HSE run on trigonal ordered Ba₀.₅Sr₀.₅TeO₄ (P3̄m1, trigonal) finished: calculated smallest direct gap = 4.764 eV
evGW@r²SCAN run on C4H11NO2Te (Pmn21) finished: calculated smallest direct gap = 6.463 eV
HSE run on Li2GeO3 (Imm2) finished: calculated smallest direct gap = 4.957 eV, hole mass (harmonic mean over directions) = 2.115 m_e [experimental value: Li2GeO3 (Cmc21): optical gap = 6.0 eV]
HSE06+D3 run on orthorhombic ordered Mg₀.₅Cd₀.₅GeO₂ (Pmm2, orthorhombic) finished: calculated smallest direct gap = 1.138 eV, median energy of the optical transitions = 4.976 eV
GGA-PBEsol run on K2TeCl4Br2 (I4/mmm) finished: calculated smallest direct gap = 2.439 eV
DD-PBE0 run on orthorhombic Ag1 Hf1 S4 Sc1 (Imma, orthorhombic), -3% uniaxial strain along [010] finished: calculated smallest direct gap = 1.418 eV
evGW0@PBEsol run on monoclinic Hf2 In2 O7 (C2/m, monoclinic) finished: calculated smallest direct gap = 4.446 eV
DD-RSH-CAM run on rhombohedral boron nitride finished: calculated smallest direct gap = 7.508 eV [experimental value: BN (hexagonal (h-BN), P63/mmc): smallest direct gap = 6.4 eV (film, 300 K, photocurrent spectroscopy)]
WC run on trigonal As2 Ga2 In1 P1 (P3m1, trigonal), +3% biaxial strain in the (0001) plane (remark: doubtful: the gap is so narrow that the bands may be crossed or inverted) finished: calculated smallest direct gap = 0.060 eV
DD-r²SCANH run on CsAs4N3O6 (P6/mmm) finished: calculated smallest direct gap = 5.698 eV, median energy of the optical transitions = 10.41 eV
PBE0 run on trigonal Al2 As5 In4 N1 (P3m1, trigonal), -2% biaxial strain in the (0001) plane (remark: doubtful: the run may have ended in a false, metastable or unconverged electronic or spin state) finished: calculated smallest direct gap = 0.582 eV
rev-vdW-DF2 run on monoclinic S (elemental sulfur) (P2₁/c, monoclinic), at 2 GPa finished: calculated smallest direct gap = 2.030 eV